Calculated properties

r²SCAN gives Tl2SrO4 (Pnma) an E_f of -1.49 eV per atom.
r²SCAN gives lithium zinc germanate (No. 7) a surface V_O formation energy of 3.66 eV.
HSE gives SnTi3Y4O14 (No. 166) a calculated band-gap energy of 4.77 eV.
HSE predicts that orthorhombic FeGaO3 (Pna21) has a magnetic moment of 0.00 μ_B/atom. As measured, FeGaO3 (Pna21) has a saturation moment per atom of 0.09 μB (orthorhombic Pc2_1n, ceramic, 5 K, vibrating sample magnetometry).
r2SCAN+rVV10 predicts that Mn2LaGeN (No. 63) has an E_f of -0.92 eV per atom.
DFT-LDA predicts that the (101) surface plane of C54 titanium digermanide (No. 70) has an E_vac − E_F of 4.51 eV.
r2SCAN+rVV10 gives the (11-20) surface plane of Hg2TeS (No. 156) an ionisation energy of 5.17 eV.
r2SCAN (on a learned potential's structures, which DFT didn't relax again where its forces were small, with any size correction from that potential's own relaxations) gives Lu3B5O12 (Pmna) a lowest energy barrier for long-range migration of interstitial Cu of 3.085 eV.
r²SCAN gives Pr7LaCs24Sb16O48 (No. 164) an E_f of -2.10 eV per atom.
r²SCAN gives scandium aluminate perovskite (No. 62) a magnetic moment of 0.00 μ_B/atom.
derived from a search for surface states (r2SCAN) predicts that LaCO (No. 12) (remark: may differ on a face or cut of like energy) has a bulk bandgap retention at the surface with a semilocal functional of 95 %.
r2SCAN+rVV10 gives PuPS4 (P-1) a cell volume per atom of 24.1 Å3/atom.
HSE predicts that CdSbP (No. 5) has a calculated band-gap energy of 0.71 eV.
r2SCAN+rVV10 predicts that a neutral antimony vacancy (V(Sb)) in TbSbTe3 (No. 160) (Sb-rich) has a formation energy E_f of 1.30 eV.
r²SCAN gives Y15CrO16(O2)8 (Cm) a cell volume per atom of 12.7 Å3/atom.
r2SCAN+rVV10 predicts that Ga7Te10 (No. 155) has a mass density of 5.48 g cm⁻³, an energy above the convex hull of competing phases of -2 meV per atom and a cohesive energy (E_coh) of 3.11 eV per atom.
r2SCAN+rVV10 gives the (11-20) surface plane of Ba6SrZrB6O18 (No. 148) (remark: about 1.2 eV more on a face of like energy) an EA (semi-local DFT) of -0.77 eV and a semi-local DFT ionization potential (IP) of 3.94 eV.
RPBE predicts that the (100) surface of PrRh2Sn4 (Pnma) has an energy of hydrogen adsorption with the revised Perdew–Burke–Ernzerhof (RPBE) functional of -0.02 eV, a ΔE_CO* (RPBE) of -0.984 eV and a DFT-RPBE adsorption energy of atomic hydrogen minus that of CO of 0.96 eV.
the study of a defect (r2SCAN, against HSE06's band edges) gives chromium on the titanium site (Cr(Ti)) in TiPb3O5 (No. 4) a defect formation energy at mid-gap under the most favorable growth conditions of 0.17 eV.
the Wannier-Mott model (on r2SCAN's masses and permittivity) predicts that Mo2Te3Se (No. 11) (remark: by the Wannier-Mott model) has a calculated electron–hole binding energy counted in the optical gap E_opt of 0.02 eV.
r²SCAN predicts that the (110) surface plane of ZnTa8 (No. 139) has a surface energy of 2.41 J/m2.
the study of doping limits (r2SCAN, against HSE06's band edges) gives cubic zinc sulphide a p-type pinning level E_pin − E_VBM of -0.36 eV and an upper limit of the Fermi level under n-type doping, measured down from the CBM of 0.11 eV.
r2SCAN with the RPA's correction predicts that a neutral silver vacancy (V(Ag)) in chalcopyrite silver aluminium telluride has a silver vacancy energy E_vac with the random-phase approximation (RPA) correction of 0.96 eV.
r²SCAN predicts that kesterite silver zinc tin sulfide has a mass density of 4.77 g cm⁻³, an energy above the convex hull of competing phases of -12 meV per atom and a cohesive energy (E_coh) of 3.27 eV per atom. In the lab, Ag2ZnSnS4 (I-4) shows a density of 4.822 g/cm³ (pirquitasite, X-ray density, natural mineral).